Calculated properties

When SrCu$_{2}$Ag$_{3}$ (space group P6/mmm, hexagonal) is calculated with r2SCAN, the volume is 19 Å³ per atom.
We ran r2SCAN on TaPd$_{6}$Sn (space group P4/mmm, tetragonal) and found that its volume is 16 Å³ per atom.
We ran r2SCAN on Rb$_{2}$Zn$_{3}$PtF$_{12}$ (space group R$\bar{3}$m, rhombohedral) and found that its volume is 16 Å³ per atom.
When V$_{3}$Sb(PO$_{4}$)$_{4}$ (space group Pm, monoclinic) is calculated with r2SCAN+U, the volume is 12 Å³ per atom.
We ran r2SCAN on Ru2Zn3 (space group P4132) and found that its volume is 14 Å³ per atom.
When GdRu$_{2}$CP (space group Cmcm, orthorhombic) is calculated with r2SCAN, the volume is 15 Å³ per atom.
When HfTiPd2Cu2Al2 (space group P-4m2) is calculated with r2SCAN, the volume is 15 Å³ per atom.
We ran r2SCAN on Cu$_{2}$ZnGaS$_{4}$ (space group I$\bar{4}$2m, tetragonal) and found that its volume is 19 Å³ per atom.
We ran r2SCAN+rVV10 on Cs3AgPo (space group P63/m) and found that its volume is 49 Å³ per atom.
When Na4Zn2GeSi (space group Amm2) is calculated with r2SCAN, the volume is 23 Å³ per atom.
In experiments on C10H8FNO2S (P-1), the volume is 10.51 Å³/atom (113 K, diffraction). When C$_{10}$H$_{8}$FNO$_{2}$S (space group P$\bar{1}$, triclinic) is calculated with r2SCAN+rVV10, the volume is 10 Å³ per atom.
In the lab, C22H20N2O3 (P1) shows a volume of 9.76 Å³/atom (150 K, diffraction). We ran r2SCAN+rVV10 on C$_{22}$H$_{20}$N$_{2}$O$_{3}$ (space group P1, triclinic) and found that its volume is 9 Å³ per atom.
When Sc$_{2}$Mg$_{3}$Ni$_{2}$ (space group Cmmm, orthorhombic) is calculated with r2SCAN, the volume is 19 Å³ per atom.
When PaHTeSe (space group R3m, rhombohedral) is calculated with r2SCAN+rVV10, the volume is 23 Å³ per atom.
When CdPu$_{4}$O$_{12}$ (space group C2/m, monoclinic) is calculated with r2SCAN+U, the volume is 16 Å³ per atom.
When BiZrTaO$_{6}$ (space group P$\bar{3}$1c, trigonal) is calculated with r2SCAN, the volume is 14 Å³ per atom.
We ran r2SCAN on VW$_{2}$MnB$_{4}$ (space group Pmm2, orthorhombic) and found that its volume is 10 Å³ per atom.
We ran r2SCAN+rVV10 on MgIn$_{2}$I$_{6}$ (space group R3, rhombohedral) and found that its volume is 40 Å³ per atom.
When Al$_{4}$GeS$_{4}$ (space group Pa$\bar{3}$, cubic) is calculated with r2SCAN, the volume is 21 Å³ per atom.
We ran r2SCAN+U on Sr$_{3}$CoRhO$_{6}$ (space group C2/c, monoclinic) and found that its volume is 13 Å³ per atom.
We ran r2SCAN on Ba10CuRu4O20 (space group I4/m) and found that its volume is 16 Å³ per atom.
When Pa$_{2}$O$_{4}$Se (space group R$\bar{3}$m, rhombohedral) is calculated with r2SCAN, the volume is 14 Å³ per atom.
When ThSbSe (space group P4/nmm, tetragonal) is calculated with r2SCAN+rVV10, the volume is 27 Å³ per atom.
In experiments on C7H10O5 (P21), the volume is 8.64 Å³/atom (293 K, diffraction). We ran r2SCAN+rVV10 on C7H10O5 (space group P21) and found that its volume is 8 Å³ per atom.
When Ag$_{8}$ZnGa$_{6}$ (space group R$\bar{3}$, rhombohedral) is calculated with r2SCAN, the volume is 18 Å³ per atom.
When LaAlSn (space group P$\bar{6}$m2, hexagonal) is calculated with r2SCAN, the volume is 27 Å³ per atom.
When HfTi2As (space group Cmcm) is calculated with r2SCAN, the volume is 18 Å³ per atom.
We ran r2SCAN on Ca$_{3}$Pt$_{4}$Al$_{7}$ (space group C2/m, monoclinic) and found that its volume is 18 Å³ per atom.
We ran r2SCAN on Ca$_{2}$Cu$_{5}$Ga$_{5}$ (space group Pmmm, orthorhombic) and found that its volume is 16 Å³ per atom.
We ran r2SCAN+rVV10 on Li$_{2}$PaTe$_{3}$ (space group C2/m, monoclinic) and found that its volume is 29 Å³ per atom.
When Cd$_{2}$CoNpO$_{6}$ (space group P2$_{1}$/c, monoclinic) is calculated with r2SCAN+U, the volume is 12 Å³ per atom.
When SrMg2Zn6 (space group Immm) is calculated with r2SCAN, the volume is 20 Å³ per atom.